Simulation summary

When rhombohedral Pb4CdSTe4 (R-3m) (+2% uniaxial strain along [1-100]) is calculated with r²SCAN+rVV10, the computed electronic band gap is 0.7 eV. We ran DFT-LDA on tetragonal Ag2Au (I4/mmm) (+3% biaxial strain in the (001) plane, other dimensions held) and found that its DOS within ~0.2 eV of EF is 0.289 states/eV per atom and its average electron speed at the Fermi level is 11.48 10⁵ m/s. When Nb3Fe (Fm-3m) is calculated with HISS (remark: doubtful: a missing or small moment may come from starting with too little spin, or none), the lowest zone-center optical phonon frequency (negative if imaginary) is 200.8 cm-1. We ran HSEsol on Ga2B2As3Sb (R3m) and found that its computed smallest direct gap is 0.774 eV and its hole eff. mass (directional harmonic avg.) is 0.183 mₑ. We ran DFT (PBEsol) on LaLuO3 (P-6m2) and found that its mean high-frequency relative permittivity is 3.743, its n_avg (long-wavelength limit, mean over directions) is 1.935 and its optical anisotropy Δn (ne − no) is 0.275. When W2Ni (I4/mcm) is calculated with EAM (force field) (remark: without LO-TO splitting), the highest-frequency Γ mode without LO–TO splitting is 341 cm-1. We ran PBEsol+D3(BJ) on chalcopyrite silver gallium disulfide (I-42d) and found that its average volume per atom is 20 Å³ per atom. As measured, AgGaS2 (I-42d) has a volume of 21.15 Å³/atom (diffraction). When tetragonal Pb2SnSiAs4 (I-4) (on the lattice of Cd2SnSiAs4) is calculated with r2SCAN meta-GGA (remark: without LO-TO splitting), the highest-frequency Γ mode without LO–TO splitting is 413 cm-1. When monoclinic Au4AgIn (C2/m) (+0.8% uniaxial strain along [001]) is calculated with r2SCAN meta-GGA, the longest center-to-vertex distance in the Ag coordination polyhedron is 3.006 Å and the mean transverse normal strain is -0.357 %. When orthorhombic Hf2TiV6Mn3 (Immm) is calculated with DFT (PBEsol), the B0 is 186 GPa. When tetragonal Cs2FeGeTe4 (I-42m) is calculated with r2SCAN meta-GGA, the ρ is 4.925 g cm⁻³, the average nearest-neighbor distance ⟨dNN⟩ is 2.896 Å, the a-axis lattice constant is 9.140 Å, the unit-cell parameter c is 7.302 Å and the mean nearest-neighbour (NN) distance of cesium for a coordination number of 10 is 3.878 Å. When rhombohedral ordered InTe0.5Se0.5 (R3m) is calculated with MACE-MPA-0+D3(BJ) (machine-learned potential), the B0 is 25 GPa. We ran LC-ωPBE on monoclinic LuScSe2O6F2 (Pm) and found that its average volume per atom is 15 Å³ per atom. We ran PET-OMat-S (machine-learned potential) on tetragonal Hg2SnGeP4 (I-4) (remark: without LO-TO splitting) and found that its highest-frequency Γ mode without LO–TO splitting is 342 cm-1. We ran HSE12s on hexagonal ScNiZn4 (P-6m2) (on the lattice of YNiZn4) and found that its computed electronic band gap is 0.0 eV. When tetragonal LaRu2SiAs (I4mm) (-0.5% biaxial strain in the (001) plane) is calculated with r2SCAN meta-GGA, the out-of-plane strain normal to (001) is 0.491 %.